Computed values

According to PBEsol+SOC, MnCo₃Se₄ (space group P-43m, No. 215) (remark: doubtful) has a net magnetic moment μ of 0.49 μB per atom.

At the PET-OMAD-S+D3(BJ) (machine-learned potential) level, 2H delafossite silver aluminium oxide (ε_[1-100] = +0.75%, uniaxial) shows an average lattice thermal conductivity at 300 K of 45.36 W m-1 K-1, an in-plane (⊥ c) lattice thermal conductivity at 300 K of 49.60 W m-1 K-1, a c-axis κ_lat at 300 K of 36.88 W m-1 K-1 and a κl,avg (300 K, no isotope scattering) of 45.93 W m-1 K-1.

At the SevenNet-l3i5 (machine-learned potential) level, BaGeF (space group R-3m, No. 166) (remark: without LO-TO splitting) shows an ω_max(Γ) of 211 1/cm.

According to r²SCANh, MgCd₂S₃ (space group P-3m1, No. 164) ((0001)-plane biaxial strain: -0.5%) has a calculated lowest direct bandgap of 2.602 eV.

According to PBEsol, BaCuBiTe₃ (space group P2₁/m, No. 11) has an a of 9.496 Å, a unit-cell parameter b of 4.394 Å, a length of lattice vector c of 9.571 Å, a ρ of 6.760 g/cm3, a ⟨dNN⟩ of 2.920 Å and an interaxial angle β in the conventional cell of 102.8 degrees.

According to r²SCAN, K₂HfRuO₆ (space group Fm-3m, No. 225) has a ρ of 5.961 g/cm3, a ⟨dNN⟩ of 2.113 Å, an a of 7.967 Å and a ⟨d⟩ from the Hf site to its 6 NNs of 2.065 Å.

At the r²SCAN level, ScAgSe₂ (space group R3m, No. 160) (uniaxial ε_[0001] = +3%, ε⊥ = 0) shows a ⟨dNN⟩ of 2.668 Å, a shortest Sc–X distance (X in the first shell) of 2.696 Å and a distance from Sc to its farthest first-shell neighbor of 3.291 Å.

At the r²SCAN level, V₅Ni (space group P2/m, No. 10) (under biaxial strain of +1.5% in the (001) plane, other dimensions fixed) shows a density of electronic states g(E) within roughly 0.2 eV on either side of the Fermi level of 1.235 states/eV per atom.

According to MEAM (force field), A15 elemental iron has a Γ-point frequency of the computational cell's topmost phonon branch of 377.7 1/cm.

As measured, PtTe2 (P-3m1) has a volume of 24.43 Å³/atom (diffraction). At the r²SCAN+rVV10 level, platinum ditelluride (PtTe₂) (space group I4/mmm, No. 139) shows an atomic volume of 26.3 Å³/atom.

According to PBEsol, Ta₅Cr (space group C2/m, No. 12) has a density of electronic states g(E) within roughly 0.2 eV on either side of the Fermi level of 1.207 states/eV per atom, a modulus of rigidity (Hill average) of 62.66 GPa, a modulus of elasticity (Hill average) of 171.2 GPa, a ν (Hill average) of 0.366, a vL (polycrystal) of 4.316 km s⁻¹ and a polycrystalline shear wave velocity of 1.983 km s⁻¹.

At the MACE-MPA-0 (machine-learned potential) level, HfCuIn (space group P6₃/mmc, No. 194) shows a modulus of rigidity (Hill average) of 56.24 GPa, a modulus of elasticity (Hill average) of 144.2 GPa, an elastic constant C11 of 201.7 GPa, an elastic constant C12 of 88.27 GPa, an elastic constant C13 of 69.66 GPa and an elastic constant C33 of 149.4 GPa.

At the r²SCAN level, Zn3InAlSe5S (space group R3) shows a directionally averaged hole effective mass (harmonic mean) of 0.515 m_0, a Γ-point frequency of the computational cell's topmost phonon branch of 361.1 1/cm and a ΔH_mix relative to Zn₃InAlSe₆ (R3) and Zn₃InAlS₆ (R3) of 5.380 meV atom⁻¹.

At the MACE-MPA-0 (machine-learned potential) level, BaZnGe₃ (space group I4mm, No. 107) shows a modulus of rigidity (Hill average) of 18.32 GPa, a modulus of elasticity (Hill average) of 49.23 GPa, an elastic constant C11 of 74.31 GPa, an elastic constant C12 of 49.86 GPa, an elastic constant C13 of 40.00 GPa and an elastic constant C33 of 66.98 GPa.

At the rigid-ion Morse (force field) level, ZrSnO4 (space group Cmmm) (at 2 GPa) shows an atomic volume of 12.3 Å³/atom.

According to PBEsol, Y2AuZn (space group Pm) has an atomic volume of 22.7 Å³/atom.

According to r²SCAN+D3(BJ), La₃H₂FCl₆ (space group Cm, No. 8) has a ρ of 3.873 g/cm3, a ⟨dNN⟩ of 2.617 Å, an a of 7.082 Å, a unit-cell parameter b of 12.27 Å, a length of lattice vector c of 6.840 Å and an interaxial angle β in the conventional cell of 110.2 degrees.

According to PBEsol, ZnGa₄As₄S (space group R3m, No. 160) (remark: doubtful) has a c-axis κ_lat at 300 K of 16.84 W m-1 K-1.

At the PET-OMAD-S (machine-learned potential) level, BaGaSb (space group P3m1, No. 156) (remark: without LO-TO splitting) shows an ω_max(Γ) of 161 1/cm.

At the PBEsol level, Na₂LaBiS₄ (space group P2/m, No. 10) (ε_[100] = +1.5%, uniaxial) shows a strain energy per atom of 0.761 meV atom⁻¹ and a uniaxial stress (tension positive) of 0.668 GPa.

At the r²SCAN level, AuGaSSe (space group I2₁2₁2₁, No. 24) (lattice fixed to that of AgGaSSe) (remark: without LO-TO splitting) shows an ω_max(Γ) of 327 1/cm.

According to LDA, InBiS₂ (space group R3m, No. 160) has a calculated bandgap energy of 0.44 eV.

At the GLLB-SC level, MgZrN₂ (space group R-3m, No. 166) shows a calculated lowest direct bandgap of 3.505 eV.

At the PET-OMat-S (machine-learned potential) level, Ag2Cu3Ge (space group R-3m) (remark: without LO-TO splitting) shows an ω_max(Γ) of 307 1/cm.